Simulation summary

Crystal, Space group, Case, Method, Result, observed
CaPdRuGe2, "I-4m2, No. 119", "Pd-site Pt (PtPd), 1 out of 5", r2SCAN, lattice constant a 4.156 Å; lattice constant c 10.51 Å; mean distance from the doped site to its 4 nearest neighbours 2.464 Å; change in volume per atom -0.006 %, -
fergusonite GdTaO4, "C2/c, No. 15", -, PBEsol, lattice constant a 6.993 Å; lattice constant b 11.01 Å; lattice constant c 5.063 Å; β of the conventional cell 130.1 °, b = 11.07 Å (on the paper's own axes)
Si2CN4, "Pc, No. 7", "Si-site Pd (PdSi), 1 out of 8", r2SCAN, lattice constant a 7.158 Å; lattice constant b 5.476 Å; lattice constant c 4.877 Å; change in volume per atom -1.983 %, -
LaFe5Al7, "C2, No. 5", "Fe-site Co (CoFe) (next to 7 Al and 3 Fe), 1 out of 10", PBEsol, lattice constant a 9.985 Å; lattice constant b 8.674 Å; lattice constant c 4.969 Å; mean distance from the doped site to its 10 nearest neighbours 2.551 Å; change in volume per atom -0.194 %, -
La3Te2S, P-3m1, -, r2SCAN, lattice constant a 4.401 Å; lattice constant c 11.14 Å, -
BaCu2GeS4, "P3121, No. 152", -, r2SCAN, lattice constant a 6.226 Å; lattice constant c 15.46 Å, "a = 6.209 Å (single crystal, 296 K, single-crystal X-ray diffraction)"
ordered Mg0.25Cd0.75Te, "Amm2, No. 38", -, r2SCAN, lattice constant a 4.626 Å; lattice constant b 9.240 Å; lattice constant c 13.05 Å, -
SrScSb, "P4/nmm, No. 129", -, r2SCAN, lattice constant a 4.574 Å; lattice constant c 8.644 Å, -
AuAsO3, "C2/m, No. 12", -, r2SCAN, lattice constant a 4.976 Å; lattice constant b 8.407 Å; lattice constant c 6.325 Å; density 8.292 g/cm³; mean distance to the nearest neighbour 1.884 Å; β of the conventional cell 104.5 °, -
CuSn2GaO4, C2/m, -, r2SCAN, lattice constant a 11.81 Å; lattice constant b 3.234 Å; lattice constant c 6.100 Å, -
CaAu2Si2, Fmmm, -, PBEsol, lattice constant a 6.079 Å; lattice constant b 6.124 Å; lattice constant c 10.03 Å; density 8.718 g/cm³; mean distance to the nearest neighbour 2.592 Å; mean distance from Si to its 5 nearest neighbours 2.499 Å, -
BeSe, "P-3m1, No. 164", "Se-site As (AsSe), 1 out of 18", r2SCAN+D3(BJ), lattice constant a 3.622 Å; lattice constant c 6.401 Å; mean distance from the doped site to its 4 nearest neighbours 2.252 Å; change in volume per atom -0.229 %, -
ordered Sn0.5Si2.5Ge2C, "P3m1, No. 156", -, r2SCAN, lattice constant a 3.719 Å; lattice constant c 18.47 Å, -
BaCdP2O7, "P-1, No. 2", "Ba-site Cs (CsBa), 1 out of 4", r2SCAN, lattice constant a 5.659 Å; lattice constant b 7.187 Å; lattice constant c 7.810 Å; mean distance from the doped site to its 10 nearest neighbours 3.096 Å; change in volume per atom 3.681 %, -
MnFe2Ni2, "R-3m, No. 166", "Fe-site Ga (GaFe), 1 out of 14", r2SCAN, lattice constant a 4.107 Å; lattice constant c 12.25 Å; mean distance from the doped site to its 8 nearest neighbours 2.476 Å; change in volume per atom 0.488 %, -
Pt2CuS4, "P-1, No. 2", "S-site Te (TeS) (next to 2 Cu and 2 Pt), 1 out of 24", r2SCAN, lattice constant a 6.253 Å; lattice constant b 6.437 Å; lattice constant c 6.977 Å; mean distance from the doped site to its 4 nearest neighbours 2.594 Å; change in volume per atom 1.721 %, -